DFT results

Calculations on cubic Ba2SrSeO6 (space group #225) with LDA yield a calculated band gap of 2.58 eV.
With PET-OMat-S (machine-learned potential), we obtain for orthorhombic CaLa2AgAl3Ge2 (space group #38) a formation energy of -0.58 eV per atom.
Calculations on cubic Ba2ZrPbO6 (space group #225) (-0.5% uniaxial strain along [111]) with r²SCAN (remark: without LO-TO splitting) yield a highest zone-center phonon frequency of 753 cm⁻¹.
Calculations on SrBr2 (space group P42/mnm) with PBEsol yield a volume of 38.2 Å³ per atom. Measurements on SrBr2 (P4/n) find a volume of 32.08 Å³/atom (diffraction).
Calculations on tetragonal Pb3SnTi2O9 (space group #99) with r²SCAN yield a hole mass (harmonic mean over directions) of 0.629 m_e.
Calculations on monoclinic Pd6AgAu3In2 (space group #8) with HISS yield a calculated band gap of 0.00 eV.
Calculations on orthorhombic PtCu2Al3 (space group #65) with MACE-MPA-0 (machine-learned potential) yield a bulk modulus of 145 GPa.
With LDA, we obtain for rhombohedral B4PAsSb2 (space group #160) (+0.5% uniaxial strain along [11-20]) an energy relative to the unstrained cell of 0.288 meV/atom and a uniaxial stress, positive in tension of 1.266 GPa.
With r²SCAN, we obtain for Mg2NCl (space group R-3m) a volume of 13.9 Å³ per atom.
Calculations on triclinic NaCuHgGeSSe3 (space group #1) with SevenNet-0 (machine-learned potential) yield a shear modulus (Hill average) of 8.90 GPa, a Young's modulus (Hill average) of 24.66 GPa, a Poisson's ratio (Hill average) of 0.386, a longitudinal speed of sound in a polycrystal of 3.088 km/s, a transverse speed of sound in a polycrystal of 1.330 km/s and an elastic Debye temperature of 151.1 K.
With HSEsol, we obtain for orthorhombic sodium nitrite (NaNO2) (space group #38) a volume of 12.8 Å³ per atom. In experiments on NaNO2 (Imm2), the volume is 13.00 Å³/atom (30 K, diffraction).
With PET-MAD-S 1.6 (machine-learned potential), we obtain for cubic BaRaZrSnO6 (space group #216) a volume of 14.8 Å³ per atom.
Calculations on trigonal TiSTe (space group #164) (-4.5% biaxial strain in the (0001) plane) with HSE06 yield a calculated band gap of 0.00 eV.
With WC+SOC, we obtain for tetragonal Au2Cu (space group #139) a density of states within about 0.2 eV of the Fermi level of 0.278 states/eV per atom and a mean Fermi velocity of 10.15 10⁵ m/s.
Calculations on tetragonal ScLa2Zn3 (space group #123) with PBEsol yield a lowest optical phonon at the zone centre (negative if imaginary) of 65.71 cm⁻¹.
With MACE-MPA-0 (machine-learned potential), we obtain for trigonal Al3BAs3Sb (space group #156) (on the lattice of Al3BP3Sb) (remark: without LO-TO splitting) a highest zone-center phonon frequency of 468 cm⁻¹.
Calculations on cubic Mo6CuAl (space group #200) with HSE12s (remark: doubtful) yield a density of states within about 0.2 eV of the Fermi level of 0.354 states/eV per atom.
With PBEsol, we obtain for Ta4Cr3 (space group I4/mmm) (on the lattice of Ta4Mo3) a lowest optical phonon at the zone centre (negative if imaginary) of 30.14 cm⁻¹.
Calculations on orthorhombic Cd4SSeTe2 (space group #25) with PBEsol yield a density of states within about 0.2 eV of the Fermi level of 0.236 states/eV per atom.
Calculations on monoclinic Hf3Ti3Mo2Ga4 (space group #12) with HSE06 yield a density of states within about 0.4 eV of the Fermi level of 0.299 states/eV per atom and an energy of mixing from Ti3MoGa2 and Hf3MoGa2 in the Cmmm structure of 37.42 meV/atom.
With r²SCAN, we obtain for tetragonal Zr2As (space group #139) (-1% uniaxial strain along [001]) a density of states within about 0.2 eV of the Fermi level of 0.574 states/eV per atom, an energy relative to the unstrained cell of 1.183 meV/atom and a uniaxial stress, positive in tension of -2.092 GPa.
Calculations on trigonal K2ThBr6 (space group #162) (-1% uniaxial strain along [11-20]) with r2SCAN+D3(BJ) yield a lattice constant c of 6.401 Å, a density of 3.673 g/cm³, a mean distance to the nearest neighbour of 2.942 Å, a shortest distance from K to its first shell of neighbours of 3.260 Å, a longest distance from K to its first shell of neighbours of 3.271 Å and a mean transverse strain of 0.324 %.
Calculations on cubic W6ZnSi (space group #200) with HSE06 yield a formation energy of 0.07 eV per atom.
Calculations on monoclinic AlGa3P2Bi2 (space group #5) with PBEsol yield a formation energy of -0.14 eV per atom.